Within hybrid DFT (HSE06), a 2D sheet of GeSc2Se2Te2 (180°-twisted bilayer, Se-on-Se stacking) (remark: doubtful: the step to a band edge, which was taken from another method's bands, may not hold here) is found to have a theoretical band gap of 0.00 eV.

Within PET-OMat-S (machine-learned potential), NiCuAl2 (P4/mmm) is found to have an elastic constant C44 of 100.2 GPa, a highest zone-centre vibration of the computed cell of 346.4 cm⁻¹, a Poisson's ratio (Hill average) of 0.321, a longitudinal speed of sound in a polycrystal of 6.029 km/s, a transverse speed of sound in a polycrystal of 3.096 km/s and an elastic Debye temperature of 444.0 K.

KTlOSe (Pmm2) was studied in DFT (PBEsol), where its density of states within about 0.4 eV of the Fermi level equals 0.251 states/eV per atom.

Experimentally, PbCl2 (orthorhombic, Pnma) has a band gap of 4.86 eV (5 K, from n=1 and n=2 excitons, assumed hydrogenic, exciton series). plumbous chloride (Fm-3m) was studied in DFT (PBE), where its theoretical band gap equals 3.38 eV.

hexagonal gadolinium sesquioxide (P-3m1) was studied in RPBE+U, where its magnetic moment equals 2.80 μB/atom.

ordered MoS0.5Se0.5Te (P3m1) was studied in rev-vdW-DF2, where its lattice constant a equals 3.383 Å, its lattice constant c equals 13.28 Å, its density equals 7.041 g/cm³, its mean distance to the nearest neighbour equals 2.570 Å and its mean distance from Mo to its 6 nearest neighbours equals 2.608 Å.

Within DFT (PBE), CsLaHf2O6 (Amm2) is found to have a density of 8.175 g/cm³, a mean distance to the nearest neighbour of 2.214 Å, a lattice constant a of 8.363 Å, a lattice constant b of 5.912 Å, a lattice constant c of 5.956 Å and a mean distance from Hf to its 6 nearest neighbours of 2.111 Å.

Within DFT (PBE), ordered Y2Al0.5In0.5N3 (Pmmn) (2/2 superlattice) is found to have a volume of 13.6 Å³/atom.

LaPd2Ge2 (I4/mmm) was studied in DFT (r2SCAN), where its formation energy equals -0.89 eV/atom.

InGa2AlO6 (R3) was studied in DFT (LDA), where its volume equals 9.9 Å³/atom.

Pt2S2SeTe (Pm) was studied in DFT (PBEsol), where its density of states within about 0.4 eV of the Fermi level equals 0.255 states/eV per atom.

BiNa2S3SbSe (Imm2) (1/1 superlattice) was studied in DFT (PBE), where its formation energy equals -0.66 eV/atom.

Within PBE+D3(BJ), a 2D sheet of BiSbSe3 (parallel-stacked bilayer, Se on top of Sb) (remark: doubtful) is found to have an electron affinity of 4.91 eV.

Within DFT (PBEsol), chalcopyrite silver selenogallate (remark: doubtful: the gap is so narrow that the bands may be inverted) is found to have an electron effective mass of 0.04 m_e.

B1 caesium chloride was studied in LDA+SOC, where its electron effective mass equals 0.39 m_e.

Within WC, cubic perovskite MgAgF3 (Pm-3m) is found to have an electron effective mass of 0.44 m_e.

BaSrTi2O6 (P4/mmm) (1 + 1 superlattice) was studied in DFT (LDA), where its volume equals 11.9 Å³/atom.

When CaCl2 (Pnnm) is measured, the volume is 28.09 Å³/atom (diffraction). Within revPBE, calcium dichloride (Fm-3m) is found to have a volume of 26.7 Å³/atom.

F2I2PbSn (P4mm) was studied in rev-vdW-DF2, where its lattice constant a equals 4.179 Å, its lattice constant c equals 8.962 Å, its density equals 6.554 g/cm³, its mean distance to the nearest neighbour equals 2.802 Å and its mean distance from Pb to its 4 nearest neighbours equals 2.568 Å.

WVSe2Te2 (P3m1) was studied in DFT (r2SCAN), where its magnetic moment equals 0.16 μB/atom.

A 2D sheet of ordered In0.5Ga0.5S (180°-twisted bilayer, S-on-S stacking) was studied in PBE+D3(BJ) (remark: doubtful), where its ionization potential equals 5.81 eV.

Within rev-vdW-DF2, a 2D sheet of zirconium(IV) telluride is found to have a theoretical band gap of 0.00 eV.

Within SevenNet-l3i5 (machine-learned potential), C4NbTa2V (P-6m2) (1/1 superlattice) is found to have a formation energy of -0.16 eV/atom.

Measurements on SrH2 (P63/mmc) find a bulk modulus of 42.4 GPa (extrapolated to zero pressure from above about 7 GPa, at room temperature, by x-ray diffraction under compression, on a powder). Within PBE+D3(BJ), strontium dihydride (Fm-3m) is found to have a bulk modulus of 37 GPa.